We ran HSE06 hybrid DFT on SnVSe₄ (P3̄m1, No. 164) and found that its total magnetic moment per atom is 0.17 μB/atom.
When NiClI (R3m, No. 160) is calculated with PBE+D3(BJ), the total magnetic moment per atom is 0.67 μB/atom.
When SnFe₂SrO₆ (P4/mmm, No. 123) is calculated with r2SCAN meta-GGA, the total magnetic moment per atom is 0.77 μB/atom.
When ordered Mg₀.₅Cd₀.₅Co₂O₃ (P3m1, No. 156) (+0.75% biaxial strain in the (0001) plane) is calculated with DFT (PBE), the total magnetic moment per atom is 1.00 μB/atom.
When molybdenum diarsenide (MoAs₂) (Pa3̄, No. 205) is calculated with DFT (PBEsol), the total magnetic moment per atom is 0.67 μB/atom.
We ran PBE+SOC on L12 MnZn3 (Pm-3m) (on the lattice of VZn3) and found that its total magnetic moment per atom is 0.65 μB/atom.
We ran r2SCAN meta-GGA on Li3Fe4SbO8 (C2/m) and found that its total magnetic moment per atom is 0.00 μB/atom.
When InNi₂Lu₂ (P4/mbm, No. 127) is calculated with DFT (PBE), the total magnetic moment per atom is 0.00 μB/atom.
When CrNbHfN₃ (P3m1, No. 156) (+2% uniaxial strain along [0001], other dimensions held) is calculated with DFT (PBE), the total magnetic moment per atom is 0.40 μB/atom.
Experimentally, unstrained Fe0.75Pt0.25 (alloy, Fm-3m) has a saturation moment per atom of 2.27 μB (experiment). We ran TPSS on L12 PtFe₃ (+2% uniaxial strain along [001]) and found that its total magnetic moment per atom is 2.09 μB/atom.
We ran optB86b-vdW on MnFeCo6 (P4/mmm) and found that its total magnetic moment per atom is 1.34 μB/atom.
When CrInO₃ (Pna2₁, No. 33) (+2.4% biaxial strain in the (100) plane) is calculated with HSE03, the total magnetic moment per atom is 0.60 μB/atom.
When Sb2RuCoO6 (P4mm) (at 2 GPa) is calculated with r2SCAN meta-GGA, the total magnetic moment per atom is 0.35 μB/atom.
When beta-Mn2V2O7 (C2/m) (+1.2% uniaxial strain along [010]) is calculated with DFT (PBE), the total magnetic moment per atom is 0.91 μB/atom.
When Fe₃Zr₂Ge (P6₃/mmc, No. 194) is calculated with WC, the total magnetic moment per atom is 0.67 μB/atom.
When TiKPCl (R3m, No. 160) (-1.5% uniaxial strain along [0001]) is calculated with DFT (PBEsol), the total magnetic moment per atom is 0.25 μB/atom.
We ran DFT (PBEsol) on TiCa₃CAs₂ (P6̄m2, No. 187) and found that its total magnetic moment per atom is 0.00 μB/atom.
We ran SCAN on SnRuSr₂O₆ (C2/m, No. 12) and found that its total magnetic moment per atom is 0.20 μB/atom.
When CoFeCa₂O₅ (Cc, No. 9) is calculated with PBE+U, the total magnetic moment per atom is 0.00 μB/atom.
When siderite (iron carbonate) (R3̄c, No. 167) (-1.5% uniaxial strain along [1-100]) is calculated with DFT (PBEsol), the total magnetic moment per atom is 0.80 μB/atom.
When NbRuSr₂O₆ (I4/m, No. 87) (-4.5% biaxial strain in the (001) plane, other dimensions held) is calculated with DFT (PBE), the total magnetic moment per atom is 0.10 μB/atom.
When LuNi5 (P6/mmm) (+2.25% shear strain between [0001] and [11-20]) is calculated with RPBE, the total magnetic moment per atom is 0.28 μB/atom.
We ran HSE06 hybrid DFT on ordered Hf₀.₅Ti₀.₅VO₄ (Imm2, No. 44) (+1.6% biaxial strain in the (001) plane, other dimensions held) and found that its total magnetic moment per atom is 0.17 μB/atom.
When FeRuSr₂O₆ (P4/mmm, No. 123) is calculated with DFT (PBEsol), the total magnetic moment per atom is 0.47 μB/atom.
When iron indium sulfide (FeIn₂S₄) (Fd3̄m, No. 227) (spins ferromagnetic) is calculated with r2SCAN meta-GGA, the total magnetic moment per atom is 0.57 μB/atom.
When HfCo2 (Fd-3m) (-1.5% biaxial strain in the (001) plane) is calculated with AM05, the total magnetic moment per atom is 0.13 μB/atom.
When IrRuNb₂O₈ (Cmmm, No. 65) (-3% uniaxial strain along [010]) is calculated with DFT (PBE), the total magnetic moment per atom is 0.06 μB/atom.
When Rb4CoGe2O7 (P-1) is calculated with r2SCAN meta-GGA, the total magnetic moment per atom is 0.21 μB/atom.
When Sc3Fe2AlO9 (Cmmm) is calculated with DFT (PBEsol), the total magnetic moment per atom is 0.16 μB/atom.
When MnCdTe₂ (Pmmm, No. 47) is calculated with TPSS, the total magnetic moment per atom is 0.00 μB/atom.
We ran DFT (PBE) on europium digermanide (EuGe₂) (P6/mmm, No. 191) and found that its total magnetic moment per atom is 2.29 μB/atom.
We ran DFT (PBEsol) on SnMnAg₂S₄ (I4̄2m, No. 121) (+2% biaxial strain in the (001) plane) and found that its total magnetic moment per atom is 0.62 μB/atom.